First-principles data

compound; space group; method; volume per atom [Å^3/atom]; measured
cadmium antimonide; Pbca, no. 61; GGA-PBEsol; 28.4; volume 28.46 Å³/atom (diffraction)